| compound | space group | case | method | remark | result | experimental value |
|---|---|---|---|---|---|---|
| PbAl2SnO6 | P-3m1, trigonal | - | PBE+D3(BJ) | - | calculated band gap 0.00 eV | - |
| HfSi2 (hafnium disilicide) | Fm-3m, cubic | - | r²SCAN | - | volume 20.2 Å³ per atom | HfSi2 (Cmcm): volume = 16.23 Å³/atom (diffraction) |
| Li2BaTa2O7 | I4/mmm, tetragonal | +0.75% uniaxial deformation along [110] | r²SCAN | doubtful | hole mass (harmonic mean over directions) 1.432 m_e | - |
| ZrWMo2N4 | P2/m, monoclinic | - | PET-MAD-S 1.6 (machine-learned potential) | - | lowest optical phonon at the zone centre (negative if imaginary) -245.6 cm⁻¹ | - |
| Sn3PtSe8 | P-3m1, trigonal | - | PET-OMat-S (machine-learned potential) | doubtful: it includes the strain energy of another functional's geometry | formation energy -0.35 eV per atom | - |
| Mn2ZnS3 | Immm, orthorhombic | +4.5% uniaxial deformation along [001] | PBEsol | not the ground state | longest distance from S to its first shell of neighbours 2.544 Å; mean transverse strain -0.922 % | - |
| nitratine (sodium nitrate) | - | - | r²SCAN | doubtful | hole mass (harmonic mean over directions) 6.783 m_e | - |
| ordered AuBr0.5I0.5 | Amm2, orthorhombic | constrained to the Au2ClI lattice | HSE06+SOC | - | calculated band gap 0.00 eV | - |
| InAl5P6 | P3m1 | - | PBEsol | - | bulk modulus 83 GPa | - |
| MgGeO3 | R32 | +2.4% biaxial strain in the (0001) plane | rigid-ion Morse (force field) | - | energy relative to the unstrained cell 13.52 meV/atom; mean in-plane stress, positive in tension 8.858 GPa | - |
| MnPdPtNi | Pmmm, orthorhombic | at 16 GPa | PBE | - | lattice constant a 3.616 Å; lattice constant b 3.763 Å; lattice constant c 3.790 Å; density 13.37 g/cm³; mean distance to the nearest neighbour 2.609 Å; shortest distance from Pt to its first shell of neighbours 2.609 Å | - |
| ZrGeO4 | R-3m | +2.4% shear strain between [1-100] and [0001] | LDA | doubtful | hole mass (harmonic mean over directions) 2.381 m_e | - |
| MnFeSi | P63/mmc | on the lattice of MnFeGe | PBE | - | net magnetic moment 0.90 μB per atom | - |
| tetragonal AIS | - | -2% (110) biaxial strain | r²SCAN | - | lowest optical phonon at the zone centre (negative if imaginary) 27.58 cm⁻¹ | - |
| GeSi3 | P2/m | -0.8% biaxial strain in the (100) plane | r2SCAN0 | - | calculated band gap 1.83 eV | - |
| GaAlO3 | R3, rhombohedral | - | PBEsol | - | energy relative to the R32 order with 71% unlike pairs -4.313 meV/atom | - |
| MnNiCo6 | P4/mmm | - | MACE-MPA-0 (machine-learned potential) | - | volume 11.1 Å³ per atom | - |
| Na3VO4 (trisodium vanadate) | I-42m, tetragonal | +2.4% (001) biaxial strain | PBEsol | - | energy relative to the unstrained cell 2.341 meV/atom; mean in-plane stress, positive in tension 1.086 GPa | - |
| Ga3SbS4 | I4/mmm, tetragonal | -3% (001) biaxial strain | MACE-MPA-0 (machine-learned potential) | - | volume 20.1 Å³ per atom | - |
| ordered Ga0.5In1.5O3 | R3, rhombohedral | - | PBE | - | formation energy -1.60 eV per atom | - |
| TiSiC2 | R3m, rhombohedral | +2% (0001) biaxial strain | optB88-vdW | doubtful | mean electron effective mass 1.01 electron masses | - |
| ordered Ba0.5Sr0.5O | P4/mmm, tetragonal | - | PBEsol+D3(BJ) | - | lowest optical phonon at the zone centre (negative if imaginary) -65.44 cm⁻¹ | - |
| NbZrS2Te2 | P-6m2 | - | rVV10 | - | lowest optical phonon at the zone centre (negative if imaginary) -50.32 cm⁻¹ | - |
| CoCu3 | Pmm2, orthorhombic | - | EAM (force field) | without LO-TO splitting | highest zone-center phonon frequency 277 cm⁻¹ | - |
| rock-salt BaTe | Fm-3m | - | r²SCAN | - | mean electronic relative permittivity 5.306; long-wavelength refractive index (mean over directions) 2.303; birefringence (extraordinary less ordinary index) 0.000 | electronic permittivity = 5.66 (rock-salt), refractive index = 2.44 (at 589 nm) |
| zinc-blende strontia | - | - | PBEsol | - | formation energy -2.65 eV per atom | SrO (Fm-3m): formation enthalpy = -592 kJ/mol (298 K, Kubaschewski thermochemical tables) |
| ordered In0.5Ga0.5S | R3m, rhombohedral | - | PBE+D3(BJ) | - | hole mass (harmonic mean over directions) 0.303 m_e; shear modulus (Hill average) 18.84 GPa; Young's modulus (Hill average) 47.28 GPa; elastic constant C11 89.96 GPa; elastic constant C12 25.76 GPa | - |
| rutile (titania) | - | -1% (001) biaxial strain | GW (G0W0 from PBE) | - | calculated band gap 3.14 eV | unstrained TiO2 (rutile, P42/mnm): band gap = 3.0 eV |
| BaAl2HfO6 | I-42m, tetragonal | - | MACE-MPA-0 (machine-learned potential) | - | formation energy -3.03 eV per atom | - |
| RuCo2Ni2Si10 | R-3m, rhombohedral | -2% (0001) biaxial strain | PBE | - | lattice constant a 3.726 Å; lattice constant c 48.89 Å; density 5.230 g/cm³; mean distance to the nearest neighbour 2.297 Å; shortest distance from Ni to its first shell of neighbours 2.288 Å; longest distance from Ni to its first shell of neighbours 2.412 Å | - |
| TaO2 | - | sheet | r2SCAN+SOC | - | calculated band gap 0.00 eV | - |
| Zn2Cd3Sn3O8 | C2 | - | SevenNet-0+D3(BJ) (machine-learned potential) | without LO-TO splitting | highest zone-center phonon frequency 500 cm⁻¹ | - |